Simulation summary

1. monoclinic La₃Ga₂Al₂Cl (space group Cm): MACE-MPA-0 (machine-learned potential) (remark: without LO-TO splitting) ω_max(Γ) 288 cm^-1
2. rhombohedral ordered HgS₀.₈Se₀.₂ (space group R3m): Stillinger-Weber (force field) (remark: without LO-TO splitting) ω_max(Γ) 346 cm^-1
3. hexagonal B₆N₅As (space group P-6m2): GFN1-xTB (tight binding) (remark: doubtful: it relaxed to a cell whose proportions differ from the given one's by over 8%; without LO-TO splitting) ω_max(Γ) 2112 cm^-1
4. tetragonal FeMn₂CSn (space group P4/mmm): MACE-MPA-0 (machine-learned potential) (remark: without LO-TO splitting) ω_max(Γ) 512 cm^-1
5. trigonal ordered In₀.₇₅Ga₀.₂₅Te (space group P3m1): r²SCAN+D3(BJ) (remark: without LO-TO splitting) ω_max(Γ) 247 cm^-1
6. rhombohedral PtCu₂Al (space group R-3m): PET-OMat-S (machine-learned potential) (remark: without LO-TO splitting) ω_max(Γ) 318 cm^-1
7. tetragonal LaNi₂Ge₂ (space group I4/mmm), uniaxially strained by +1% along [001]: r²SCAN (remark: without LO-TO splitting) ω_max(Γ) 235 cm^-1
8. NbSe2, sheet, +1.5% biaxial strain in its plane: PBE (remark: without LO-TO splitting) ω_max(Γ) 274 cm^-1
9. tetragonal LuYSn₆ (space group P4/mmm): SevenNet-0 (machine-learned potential) (remark: without LO-TO splitting) ω_max(Γ) 77 cm^-1
10. tetragonal ordered Sc₀.₅In₀.₅N (space group P4/mmm), +1% uniaxial deformation along [110], cell otherwise fixed: r²SCAN (remark: without LO-TO splitting) ω_max(Γ) 524 cm^-1
11. monoclinic ordered Cd₀.₇₅Zn₀.₂₅Se (space group Pm): Stillinger-Weber (force field) (remark: without LO-TO splitting) ω_max(Γ) 304 cm^-1
12. TiO2 (space group P42/nmc): LDA (remark: without LO-TO splitting) ω_max(Γ) 702 cm^-1; vs measured: TiO2 (rutile, P42/mnm): highest zone-centre phonon 826 cm⁻¹ (single crystal, B2g mode)
13. MoP (space group P-6m2), +2.25% shear strain between [1-100] and [11-20]: CHGNet 0.3.0 (machine-learned potential) (remark: without LO-TO splitting) ω_max(Γ) 269 cm^-1; vs measured: unstrained MoP (P-6m2): highest zone-centre phonon 409 cm⁻¹ (single crystal, Raman at room temperature)
14. TiSiO4 (space group Cmmm): PET-MAD-S 1.6 (machine-learned potential) (remark: without LO-TO splitting) ω_max(Γ) 866 cm^-1
15. Cd3Se2Te (space group Cmc21), -3.6% uniaxial strain along [100], other dimensions held: PBEsol (remark: without LO-TO splitting) ω_max(Γ) 200 cm^-1
16. KMgAs (space group P4/nmm), +3% biaxial strain in the (100) plane: PBE (remark: without LO-TO splitting) ω_max(Γ) 282 cm^-1